First-principles data

- FeO (C2/c): HSE06 hybrid DFT maximum atomic magnetic moment μ_max 3.39 Bohr magnetons, saturation magnetisation μ_0M_s 0.00 T; vs lab value: FeO (Fm-3m): ordered moment = 4.03 μB (for Fe, for the composition Fe₀.₉₉O, at 8 K, by neutron diffraction, on a powder)
- Li3MnH5 (Cm, monoclinic): r2SCAN meta-GGA maximum atomic magnetic moment μ_max 3.56 Bohr magnetons, saturation magnetisation μ_0M_s 0.00 T, ferromagnetic stabilization energy relative to the lowest competing magnetic order -144 meV per magnetic atom
- CaFeO(PO4) (C2/c): HSE06 hybrid DFT maximum atomic magnetic moment μ_max 3.85 Bohr magnetons, saturation magnetisation μ_0M_s 0.00 T, ferromagnetic stabilization energy relative to the lowest competing magnetic order -149 meV per magnetic atom
- FePt2Zn (I4/mmm, tetragonal): r2SCAN meta-GGA maximum atomic magnetic moment μ_max 3.44 Bohr magnetons, saturation magnetisation μ_0M_s 0.82 T, Fermi-level spin polarization magnitude 7 %, ferromagnetic stabilization energy relative to the lowest competing magnetic order 101 meV per magnetic atom
- TiRhGa (P63/mmc, hexagonal): r2SCAN meta-GGA maximum atomic magnetic moment μ_max 0.51 Bohr magnetons, saturation magnetisation μ_0M_s 0.00 T, Fermi-level spin polarization magnitude 0.0 %, ferromagnetic stabilization energy relative to the lowest competing magnetic order -42 meV per magnetic atom
- Mg5Ni2O6(OH)2 (I4/mmm, tetragonal): r2SCAN+U+rVV10 maximum atomic magnetic moment μ_max 1.64 Bohr magnetons, saturation magnetisation μ_0M_s 0.00 T, ferromagnetic stabilization energy relative to the lowest competing magnetic order -130 meV per magnetic atom
- rubidium tetrafluoroferrate(III) (Pbcm, orthorhombic): r2SCAN+U maximum atomic magnetic moment μ_max 4.01 Bohr magnetons, saturation magnetisation μ_0M_s 0.00 T, ferromagnetic stabilization energy relative to the lowest competing magnetic order -76 meV per magnetic atom
- Mn2Rh3Sb (P-3m1, trigonal): r2SCAN+rVV10 maximum atomic magnetic moment μ_max 3.98 Bohr magnetons, saturation magnetisation μ_0M_s 1.31 T, Fermi-level spin polarization magnitude 95 %, ferromagnetic stabilization energy relative to the lowest competing magnetic order 5 meV per magnetic atom
- MnTi3N4 (I4/mmm, tetragonal): r2SCAN meta-GGA maximum atomic magnetic moment μ_max 3.43 Bohr magnetons, saturation magnetisation μ_0M_s 0.00 T, Fermi-level spin polarization magnitude 0.0 %, ferromagnetic stabilization energy relative to the lowest competing magnetic order -24.6 meV per magnetic atom
- Cs3NiO2(O2)2 (P-1): r2SCAN+U (remark: the magnetic order is undecided) maximum atomic magnetic moment μ_max 0.83 Bohr magnetons, saturation magnetisation μ_0M_s 0.10 T, ferromagnetic stabilization energy relative to the lowest competing magnetic order -0.8 meV per magnetic atom
- Fe3AlO6 (R-3, rhombohedral): r2SCAN meta-GGA maximum atomic magnetic moment μ_max 3.84 Bohr magnetons, saturation magnetisation μ_0M_s 0.00 T, ferromagnetic stabilization energy relative to the lowest competing magnetic order -300 meV per magnetic atom
- RbRuCl6 (R-3, rhombohedral): r2SCAN+rVV10 maximum atomic magnetic moment μ_max 1.73 Bohr magnetons, saturation magnetisation μ_0M_s 0.00 T, ferromagnetic stabilization energy relative to the lowest competing magnetic order -34 meV per magnetic atom
- Li2TcCl6 (C2/m, monoclinic): r2SCAN meta-GGA maximum atomic magnetic moment μ_max 2.09 Bohr magnetons, saturation magnetisation μ_0M_s 0.00 T, ferromagnetic stabilization energy relative to the lowest competing magnetic order -5 meV per magnetic atom
- PdAuF5 (P-1, triclinic): r2SCAN meta-GGA maximum atomic magnetic moment μ_max 1.25 Bohr magnetons, saturation magnetisation μ_0M_s 0.00 T, ferromagnetic stabilization energy relative to the lowest competing magnetic order -135 meV per magnetic atom
- Co3CdN (Pm-3m, cubic): r2SCAN meta-GGA maximum atomic magnetic moment μ_max 1.25 Bohr magnetons, saturation magnetisation μ_0M_s 0.78 T, Fermi-level spin polarization magnitude 49 %, ferromagnetic stabilization energy relative to the lowest competing magnetic order 46 meV per magnetic atom
- InVF3 (P63mc): r2SCAN+U maximum atomic magnetic moment μ_max 2.24 Bohr magnetons, saturation magnetisation μ_0M_s 0.00 T, ferromagnetic stabilization energy relative to the lowest competing magnetic order -80 meV per magnetic atom
- LiFe2OsO6 (R3, rhombohedral): HSE06 hybrid DFT maximum atomic magnetic moment μ_max 3.96 Bohr magnetons, saturation magnetisation μ_0M_s 0.34 T, ferromagnetic stabilization energy relative to the lowest competing magnetic order -70 meV per magnetic atom
- Cs2TlCoF6 (Fm-3m, cubic): r2SCAN+U maximum atomic magnetic moment μ_max 3.13 Bohr magnetons, saturation magnetisation μ_0M_s 0.00 T, ferromagnetic stabilization energy relative to the lowest competing magnetic order -9 meV per magnetic atom
- Sr2NiFeO6 (Fm-3m): r2SCAN+U maximum atomic magnetic moment μ_max 3.23 Bohr magnetons, saturation magnetisation μ_0M_s 0.49 T, Fermi-level spin polarization magnitude 21 %, ferromagnetic stabilization energy relative to the lowest competing magnetic order 122 meV per magnetic atom; vs lab value: SrFe0.5Ni0.5O3 (alloy, Pm-3m): saturation moment per atom = 0.36 μB (5 K, SQUID magnetometry)
- CsTi2BrCl4 (Cmmm, orthorhombic): r2SCAN+U+rVV10 maximum atomic magnetic moment μ_max 1.50 Bohr magnetons, saturation magnetisation μ_0M_s 0.00 T, ferromagnetic stabilization energy relative to the lowest competing magnetic order -87.7 meV per magnetic atom
- cobalt bromide (I-42d, tetragonal): r2SCAN+U+rVV10 maximum atomic magnetic moment μ_max 2.59 Bohr magnetons, saturation magnetisation μ_0M_s 0.00 T, ferromagnetic stabilization energy relative to the lowest competing magnetic order -26 meV per magnetic atom; vs lab value: CoBr2 (P-3m1): ordered moment = 2.8 μB (for Co, neutron diffraction)
- Ca2Mn3O8 (R-3m, rhombohedral): r2SCAN+rVV10 (remark: the magnetic order is undecided) maximum atomic magnetic moment μ_max 2.54 Bohr magnetons, saturation magnetisation μ_0M_s 0.70 T, ferromagnetic stabilization energy relative to the lowest competing magnetic order 0.0 meV per magnetic atom; vs lab value: Ca2Mn3O8 (C2/m): ordered moment = 2.5 μB (for Mn, give or take 0.2, the larger of two Mn sites' moments, at 4 K, by neutron diffraction, on a powder)
- Lu2MnS4 thiospinel: r2SCAN meta-GGA maximum atomic magnetic moment μ_max 4.28 Bohr magnetons, saturation magnetisation μ_0M_s 0.00 T, ferromagnetic stabilization energy relative to the lowest competing magnetic order -5 meV per magnetic atom
- TcF4 (I-42m): r2SCAN meta-GGA maximum atomic magnetic moment μ_max 1.52 Bohr magnetons, saturation magnetisation μ_0M_s 0.00 T, ferromagnetic stabilization energy relative to the lowest competing magnetic order -46 meV per magnetic atom